DFT results

SevenNet-l3i5 (machine-learned potential) run on SrBi2HfO6 (R3) finished: average volume per atom = 16.1 A^3/atom
r2SCANh run on fergusonite LaNbO4 finished: computed E_gap = 5.17 eV [experimental value: band gap 4.35 eV (monoclinic fergusonite, powder, UV-vis diffuse reflectance)]
HSE06 run on Al5P3O3 (Pmm2) (remark: without LO-TO splitting) finished: highest optical phonon frequency at Γ = 1087 cm⁻¹
r2SCAN run on CoNi7 (Cmmm) finished: density of states N(E) averaged over approximately EF ± 0.4 eV = 1.171 states/eV per atom
HSE06 run on AuCu2Ag (Pmmm) finished: computed E_gap = 0.00 eV
r2SCAN run on ScPo (P63/mmc) finished: frequency of the lowest Γ-point optical mode (negative values denote imaginary frequencies) = 88.53 cm⁻¹
r2SCAN run on Pd9AlIn2 (Immm), +0.8% biaxial strain in the (001) plane finished: frequency of the lowest Γ-point optical mode (negative values denote imaginary frequencies) = 60.98 cm⁻¹
MACE-MPA-0 (machine-learned potential) run on BaAlBSnO6 (R3) finished: average volume per atom = 14.6 A^3/atom
LAK run on MgZn2CdSTe3 (Pm) (remark: doubtful: it includes the strain energy of another functional's geometry) finished: energy relative to the composition-weighted average of MgZn3STe3 and MgCd3STe3 in their Pm forms = -21.03 meV per atom
OFR2 run on In4AsP3 (Pm-3m) finished: computed E_gap = 0.00 eV
PET-MAD-S 1.6 (machine-learned potential) run on AuCuIn4 (P4/mmm) finished: frequency of the lowest Γ-point optical mode (negative values denote imaginary frequencies) = 57.96 cm⁻¹
MACE-MPA-0 (machine-learned potential) run on AuCu5Ga2 (I4/mmm) finished: average volume per atom = 13.6 A^3/atom
PBEsol run on K3Sc3Se2STe3 (Cm), +0.8% uniaxial strain along [100] (remark: doubtful) finished: one-third of the trace of the high-frequency dielectric tensor = 7.951, mean long-wavelength refractive index = 2.820
r2SCAN+rVV10 run on SnSe (Fmm2), at 2 GPa (remark: without LO-TO splitting) finished: highest optical phonon frequency at Γ = 165 cm⁻¹
HSE06 run on FeCo2Pb (Fm-3m), on the lattice of FeCo2Ge finished: density of states N(E) averaged over approximately EF ± 0.2 eV = 0.104 states/eV per atom, spin polarization ratio near the Fermi energy = 100 %, highest spin moment of any atom = 3.287 μ_B
r2SCAN run on K2AuAs (Cmcm) (remark: doubtful) finished: static εr = 11.7
r2SCAN run on Ba10LaMg (I4/mmm) finished: ΔHf = 0.08 eV atom⁻¹
r2SCAN run on Sc2GeTe (P63/mmc) finished: unit-cell parameter a = 4.020 Å, c-axis lattice parameter = 13.38 Å, calculated density = 5.146 g/cm3, mean NN distance = 2.800 Å, shortest Sc–X distance (X any atom) = 2.733 Å
PET-OMat-S (machine-learned potential) run on Y2Ga2AlN5 (R-3m), on the lattice of Y2Sc2AlN5 (remark: without LO-TO splitting) finished: highest optical phonon frequency at Γ = 607 cm⁻¹
r2SCAN run on Mg3Ga (Pm-3m) finished: average volume per atom = 20.0 A^3/atom
r2SCAN run on Rb2MnCl5Br (I4mm) finished: highest spin moment of any atom = 3.045 μ_B
PBEsol run on MgLaZn2In (I-4m2) finished: elastic stiffness constant C33 = 100.5 GPa, elastic stiffness constant C44 = 46.94 GPa, direction-averaged Drude plasma frequency = 4.323 eV, basal-plane Drude plasma energy ħω_p = 4.250 eV, bare c-axis plasma frequency ωp,c = 4.466 eV, ⟨ρλ⟩ (orientational average) = 15.05 10⁻¹⁶ Ω m²
rVV10 run on ZnThBr6 (C2/m) finished: average volume per atom = 32.0 A^3/atom
EV93 run on Ga2TaAsO8 (Cmmm) finished: one-third of the trace of the high-frequency dielectric tensor = 4.677, mean long-wavelength refractive index = 2.163
r2SCAN run on L21 MnCo2Sn, +3% uniaxial strain along [110], other dimensions held finished: net magnetic moment μ = 1.32 μB/atom [experimental value: unstrained MnCo2Sn (Fm-3m): saturation moment per atom 1.258 μB (5 K, SQUID magnetometry)]
PBEsol run on Na2Pb2S3 (C2/m), +1.5% uniaxial strain along [001], other dimensions held finished: ΔE vs. the undeformed cell = 0.691 meV per atom, applied uniaxial stress (σ > 0 for tension) = 0.521 GPa
HSE06 run on C15 NbCr2, +2.4% uniaxial strain along [110], other dimensions held finished: computed E_gap = 0.00 eV
SevenNet-l3i5 (machine-learned potential) run on InGaP2 (Cmmm) finished: energy relative to the composition-weighted average of GaP and InP in their P42/mnm forms = 10.13 meV per atom
MACE-MPA-0 (machine-learned potential) run on BaGeAs2O8 (C2/m) finished: ΔHf = -1.87 eV atom⁻¹
HSE06 run on RbKNa2Se2 (P4mm) finished: computed E_gap = 2.94 eV
PBEsol run on In2Al5Sb7 (I-4m2) finished: elastic stiffness constant C13 = 38.40 GPa, elastic stiffness constant C33 = 73.54 GPa, elastic stiffness constant C44 = 33.60 GPa, ν (Hill average) = 0.278, HV (empirical estimate) = 3.975 GPa, vL (polycrystal) = 4.262 km s⁻¹
TASK run on TlRbBi2S4 (C2) finished: directional harmonic mean hole mass ⟨1/mh*⟩⁻¹ = 0.700 mₑ